Calculated properties

Task: estimate the DFT-r2SCAN result for RbC2O2 (#2).
Answer: lattice constant b 6.293 Å

Q: What does DFT-r2SCAN give for In(Pb) (site 1 of 2) in Pb3S2Te (#15) (substituted fraction x = 1/18) (remark: doubtful)?
A: The lattice constant b is 13.28 Å.

Q: What does DFT-r2SCAN give for the lanthanum yttrium rhodium germanide LaYRh2Ge4 (#12)?
A: The lattice constant b is 8.925 Å and the lattice constant c is 4.360 Å.

Q: What does DFT-PBEsol give for Bi(Sn) in calcium tin telluride Ca2SnTe3 (#71) (x_Bi = 11.1%) (remark: doubtful: the k-mesh, or the interpolation on it, may be too coarse)?
A: The lattice constant b is 6.328 Å and the mean distance from the doped site to its 6 nearest neighbours is 3.171 Å.

Task: estimate the DFT-PBEsol result for RbBr2Cl (#8).
Answer: lattice constant b 5.103 Å, density 2.894 g/cm³, mean distance to the nearest neighbour 2.666 Å, β of the conventional cell 95.25 ° and shortest distance between two atoms 2.461 Å

Task: estimate the r2SCAN+D3(BJ) result for Te substituting for I in ZrIBr2 (Ama2) (1 in 8).
Answer: lattice constant b 6.836 Å, lattice constant c 12.47 Å and mean distance from the doped site to its 2 nearest neighbours 2.773 Å

Task: estimate the DFT-r2SCAN result for Nb2Ru2Al (C2/m).
Answer: lattice constant b 5.431 Å, lattice constant c 4.258 Å, density 8.450 g/cm³, mean distance to the nearest neighbour 2.566 Å and mean distance from Ru to its 10 nearest neighbours 2.709 Å

Task: estimate the DFT-r2SCAN result for intermetallic Sc2Ti2Ir3 (#12).
Answer: lattice constant b 4.375 Å, lattice constant c 7.828 Å, density 10.31 g/cm³, mean distance to the nearest neighbour 2.675 Å and mean distance from Ti to its 7 nearest neighbours 2.666 Å

Q: What does DFT-PBEsol give for As(O) (2-fold site) in magnesium metavanadate (#12) (substituted fraction x = 1/36)?
A: The lattice constant b is 3.490 Å.

Task: estimate the DFT-r2SCAN result for Bi(Te) (site 1 of 4) in a sheet of Sb2STe2 (substituted fraction x = 1/8) (remark: doubtful).
Answer: lattice constant b 7.199 Å and change in area per atom -2.296 %

Q: What does DFT-PBEsol give for CdHgIn8Sb8Se2 (Cm) (remark: doubtful: the k-mesh, or the interpolation on it, may be too coarse)?
A: The lattice constant b is 4.610 Å and the lattice constant c is 7.884 Å.

Task: estimate the DFT-r2SCAN result for Se substituting for Pb (site 1 of 2) in Pb3O4 (Pbam) (1 in 12).
Answer: lattice constant b 10.06 Å, lattice constant c 3.457 Å and change in volume per atom 1.928 %

Task: estimate the DFT-HSE06 result for the rubidium lithium silver antimonide Rb3LiAg2Sb2 (#6).
Answer: lattice constant b 6.081 Å, lattice constant c 6.787 Å, density 4.188 g/cm³, mean distance to the nearest neighbour 3.076 Å and mean distance from Sb to its 2 nearest neighbours 2.704 Å

Q: What does DFT-r2SCAN give for Mg(Tl) (site 1 of 2) in francium thallium iodide FrTl3I4 (#65) (substituted fraction x = 1/12)?
A: The lattice constant b is 14.41 Å, the mean distance from the doped site to its 6 nearest neighbours is 3.002 Å and the change in volume per atom is -3.104 %.

Q: What does DFT-PBEsol give for intermetallic Au2Ag2Ga (#15)?
A: The lattice constant b is 5.105 Å, the density is 13.60 g/cm³, the mean distance to the nearest neighbour is 2.752 Å and the mean distance from Ga to its 12 nearest neighbours is 2.865 Å.

Q: What does DFT-r2SCAN give for intermetallic ScPtGa (#62)?
A: The lattice constant b is 4.325 Å and the lattice constant c is 7.510 Å.
As measured, ScPtGa (Pnma) has a = 6.308, b = 4.334, c = 7.514 Å (Guinier powder XRD, on the paper's own axes).

Task: estimate the DFT-r2SCAN result for S(Se) (next to 2 Bi, 3 In and 1 La) in lanthanum indium bismuth selenide LaIn2BiSe4 (#10) (substituted fraction x = 1/16) (remark: doubtful: the cells may differ in a second way, such as a distortion that only some of them made, so their differences needn't come from the stated change).
Answer: lattice constant b 4.305 Å, lattice constant c 8.045 Å, mean distance from the doped site to its 6 nearest neighbours 3.021 Å and change in volume per atom 0.712 %

Q: What does DFT-PBEsol give for KTeOF3 (P21) (remark: doubtful)?
A: The lattice constant b is 4.753 Å.

Q: What does rev-vdW-DF2 give for CuAg3N4C4O4 (P-1) (remark: doubtful)?
A: The lattice constant b is 6.890 Å and the lattice constant c is 6.937 Å.

Task: estimate the DFT-r2SCAN result for Al(Zn) (site 6 of 8) in Zn8S5Te3 (#8) (x_Al = 12.5%).
Answer: lattice constant b 4.127 Å, lattice constant c 6.843 Å, mean distance from the doped site to its 4 nearest neighbours 2.453 Å and change in volume per atom 1.593 %

Q: What does DFT-r2SCAN give for Hg(In) (site 1 of 2) in monoclinic indium vanadate (#12) (substituted fraction x = 1/4)?
A: The lattice constant b is 9.685 Å, the lattice constant c is 7.077 Å and the change in volume per atom is 1.924 %.

Q: What does r2SCAN+D3(BJ) give for Sb(Ge) in orthorhombic copper germanate (x_Sb = 25%) (remark: not the ground state)?
A: The lattice constant b is 3.012 Å, the lattice constant c is 4.949 Å and the mean distance from the doped site to its 4 nearest neighbours is 1.917 Å.

Q: What does DFT-HSE06 give for Na(K) in KHO (#14) (substituted fraction x = 1/24)?
A: The lattice constant b is 3.950 Å and the mean distance from the doped site to its 9 nearest neighbours is 2.699 Å.

Task: estimate the DFT-r2SCAN result for In(Si) in Ge5Si (#4) (substituted fraction x = 1/4) (remark: doubtful: two programs disagree under PBEsol).
Answer: lattice constant b 7.053 Å

Task: estimate the r2SCAN+D3(BJ) result for Cl(O) (site 1 of 3) in IrS2O8 (#12) (substituted fraction x = 1/24).
Answer: lattice constant b 7.728 Å, lattice constant c 4.647 Å, mean distance from the doped site to its nearest neighbour 2.107 Å and change in volume per atom 6.984 %

Q: What does DFT-PBEsol give for intermetallic MnFe5 (#1)?
A: The lattice constant b is 4.557 Å, the lattice constant c is 5.713 Å, the density is 9.357 g/cm³, the mean distance to the nearest neighbour is 2.379 Å and the mean distance from Mn to its 12 nearest neighbours is 2.410 Å.

Task: estimate the DFT-r2SCAN result for intermetallic Cr8Ni (#12).
Answer: lattice constant b 8.429 Å, lattice constant c 2.840 Å, density 7.814 g/cm³, mean distance to the nearest neighbour 2.402 Å and mean distance from Ni to its 8 nearest neighbours 2.484 Å

Task: estimate the DFT-r2SCAN result for intermetallic CsKPb2Bi2 (#8).
Answer: lattice constant b 6.966 Å and lattice constant c 7.174 Å

Q: What does DFT-PBEsol give for intermetallic BaAuSn (#63) (remark: doubtful: the k-mesh, or the interpolation on it, may be too coarse)?
A: The lattice constant b is 8.089 Å.

Task: estimate the r2SCAN+D3(BJ) result for Bi(Hg) in montroydite (mercury oxide) (#62) (x_Bi = 6.25%) (remark: doubtful).
Answer: lattice constant b 5.438 Å

Task: estimate the r2SCAN+D3(BJ) result for As(Se) in Sb6S2Se2Te5 (#12) (x_As = 25%).
Answer: lattice constant b 4.186 Å, lattice constant c 10.39 Å, mean distance from the doped site to its 6 nearest neighbours 2.954 Å and change in volume per atom -0.216 %

Q: What does DFT-r2SCAN give for Zn(In) in intermetallic Ca5In2 (#15) (substituted fraction x = 1/8)?
A: The lattice constant b is 16.15 Å, the lattice constant c is 7.214 Å, the mean distance from the doped site to its 10 nearest neighbours is 3.429 Å and the change in volume per atom is -0.567 %.